Calculated properties

| formula | symmetry | functional | result | measured |
|---|---|---|---|---|
| wurtzite AlSb | - | PBE | elastic stiffness coefficient c33 106.1 GPa; elastic stiffness coefficient c44 23.15 GPa; Poisson's ratio (Voigt–Reuss–Hill average) 0.257; Vickers hardness predicted by an empirical model 4.303 GPa; longitudinal sound speed in the polycrystalline material 4.607 km s⁻¹; isotropic aggregate VS 2.634 km s⁻¹ | AlSb (F-43m): Knoop hardness 4 GPa, longitudinal speed of sound 4.85 km/s (298 K), transverse speed of sound 2.84 km/s; AlSb (zincblende, F-43m): Poisson's ratio 0.33 |
| HfSSe | No. 160 | r²SCAN+rVV10 | elastic stiffness coefficient c33 35.70 GPa; elastic stiffness coefficient c44 6.99 GPa; Poisson's ratio (Voigt–Reuss–Hill average) 0.272 | - |
| CuPt-ordered InGaP2 | R3m | r²SCAN | elastic stiffness coefficient c33 157.7 GPa; elastic stiffness coefficient c44 38.26 GPa; Poisson's ratio (Voigt–Reuss–Hill average) 0.261; Vickers hardness predicted by an empirical model 6.492 GPa; longitudinal sound speed in the polycrystalline material 5.459 km s⁻¹; isotropic aggregate VS 3.105 km s⁻¹ | - |
| WC-type TaN | - | PBEsol | elastic stiffness coefficient c33 871.4 GPa; elastic stiffness coefficient c44 252.7 GPa; Poisson's ratio (Voigt–Reuss–Hill average) 0.216; longitudinal sound speed in the polycrystalline material 6.819 km s⁻¹; isotropic aggregate VS 4.104 km s⁻¹; Debye temperature ΘD from the average sound velocity 614.7 K | - |